Simulation summary

Experimentally, MgO3Zn2 (alloy, P63mc) has a band gap of 3.99 eV (film, optical transmission). With DFT (PBE), we obtain for MgO3Zn2 (P3m1) (biaxially strained by -1.5% in the (0001) plane) a calculated energy gap of 1.2 eV.
With rVV10, we obtain for ordered W0.5Mo0.5STe (P-6m2) (remark: doubtful: so small a gap may close between the k-points) a calculated energy gap of 0.0 eV.
With revPBE, we obtain for ordered Zr0.5Ti0.5Si (Pmmm) a mean density of states in a window of roughly ±0.2 eV centred on EF of 0.518 states/eV per atom and an average Fermi velocity of 4.427 10⁵ m/s.
With revPBE, we obtain for Cr2F8InLi (I422) (ferromagnetic configuration) a magnetic moment per atom of 0.7 Bohr magnetons per atom.
Calculations on HfSSe (R3m) (ε_[1-100] = -1.2%, uniaxial) with PBE+D3(BJ) yield a volume per atom of 23 Å3/atom.
With DFT (PBE), we obtain for ordered Sc0.5Ga0.5N (P3m1) a density ρ of 4.479 g/cm^3, a nearest-neighbor distance averaged over all atoms of 2.007 Å, an a-axis length of 3.391 Å, a c of 5.313 Å and an average distance from the Sc site to its 4 nearest neighbors of 2.080 Å.
Calculations on Ag2Li2Cl3Br (Pmm2) with DFT (PBE) yield a harmonic mean of the directional hole effective masses of 0.989 m₀.
With r²SCAN+rVV10, we obtain for a sheet of TiSSe a calculated energy gap of 0.0 eV.
Calculations on HfNbVWO8 (Pmmm) with PET-OMat-S (machine-learned potential) (remark: without LO-TO splitting) yield a highest optical phonon frequency at Γ of 742 cm^-1.
Calculations on O6ReW (P4/mmm) (under 7.5 GPa) with DFT (PBE) yield an a-axis length of 3.776 Å, a c of 7.555 Å, a density ρ of 7.184 g/cm^3, a nearest-neighbor distance averaged over all atoms of 1.881 Å, a shortest bond length from W to its first coordination sphere of 1.888 Å and a maximum first-shell W–neighbour separation r_max of 1.908 Å.
With DFT (PBEsol), we obtain for ordered NaTa0.5Nb0.5O3 (R3) (sheared by +0.75% between the [1-100] and [0001] axes) a nearest-neighbor distance averaged over all atoms of 1.998 Å, a shortest bond length from Ta to its first coordination sphere of 1.913 Å and a maximum first-shell Ta–neighbour separation r_max of 2.095 Å.
With r2SCAN meta-GGA, we obtain for S8VW3 (P-6m2) (remark: doubtful: it includes the strain energy of another functional's geometry) a formation energy from the elements of -0.9 eV/atom.
With DFT-LDA, we obtain for 3R-moly disulfide (R3m) (sheared by +2.25% between the [0001] and [11-20] axes) a lowest q = 0 optical phonon frequency ν_opt (minus sign if imaginary) of 291.0 cm^-1.
Calculations on Fe2Se4Zn (Fd-3m) with r2SCAN meta-GGA (remark: not the ground state) yield a mean density of states in a window of roughly ±0.4 eV centred on EF of 0.594 states/eV per atom, a spin polarization P close to the Fermi level of 4.91 % and a maximum spin magnetic moment on a single atom of 2.440 μ_B.
Calculations on CS2Sn2 (I4/mmm) with MS2 yield a mean density of states in a window of roughly ±0.2 eV centred on EF of 0.269 states/eV per atom.
Calculations on Pb3W2O9 (R-3c) (on the lattice of Ba3W2O9) with DFT-LDA yield a nearest-neighbor distance averaged over all atoms of 2.028 Å and an average distance from the Pb site to its 12 nearest neighbors of 2.884 Å.
With DFT-LDA, we obtain for MoSSeTi (P3m1) (ε_[11-20] = +1.5%, uniaxial) a volume per atom of 15 Å3/atom.
As measured, CaMg2Bi2 (P-3m1) has a volume of 29.76 Å³/atom (diffraction). Calculations on CaMg2Bi2 (P-3m1) with RPBE yield a volume per atom of 32 Å3/atom.
Calculations on MnO2Zn (P3m1) (ε = +1.6% along [1-100], all other strain components zero) with DFT (PBEsol) (remark: not the ground state) yield a calculated energy gap of 0.0 eV.
With PBEsol+D3, we obtain for C3PbSi2 (P3m1) (under 6 GPa) a volume per atom of 12 Å3/atom.
Calculations on vanadium-gallium (V3Ga) (Cmmm) with LAK yield a volume per atom of 14 Å3/atom.
Calculations on ordered Sc0.5Al0.5N (R-3m) (R-3m ordering, 38% unlike pairs) with DFT-LDA (remark: doubtful: it includes the strain energy of another functional's geometry) yield an energy relative to the R-3m ordering with 25% unlike pairs of 0.262 meV/atom.
With GW (G₀W₀@PBE), we obtain for zirconium orthogermanate (ZrGeO4) (Cmmm) (under 3 GPa) a calculated energy gap of 2.9 eV.
Calculations on an isolated sheet of PtS2Se2Zr (uniaxially strained by +4.5% along a shortest lattice vector, transverse dimensions unchanged) with WC (remark: doubtful) yield a CBM depth below vacuum of 5.3 eV.
With DFT (PBE), we obtain for an isolated sheet of molybdenum(IV) telluride (MoTe2) a calculated Eg (direct) of 1.018 eV.
Calculations on Pb4Mg4S7Se (Cm) (-1% biaxial strain in the (100) plane) with WC yield a conduction-band effective mass of 0.74 m₀.
With GW (G₀W₀@PBE), we obtain for ordered CuAl0.5Ga0.5O2 (P-3m1) a calculated Eg (direct) of 3.045 eV.
With DFT (PBE), we obtain for Al3As2P (P3m1) a conduction-band effective mass of 0.33 m₀.
With DFT (PBEsol), we obtain for TiZn2 (Fd-3m) (initial structure: Fd-3m) a formation energy from the elements of -0.2 eV/atom.
Calculations on ClCuINa (R3m) (under 2 GPa) with PET-OMAD-S (machine-learned potential) yield a volume per atom of 24 Å3/atom.
With DFT (PBE), we obtain for AuCuNi4Sn2 (Amm2) (ε_[100] = +0.5%, uniaxial) a mean density of states in a window of roughly ±0.2 eV centred on EF of 0.584 states/eV per atom.
Calculations on MoPt4RuSi6 (Pm) with PET-OMat-S (machine-learned potential) yield a volume per atom of 15 Å3/atom.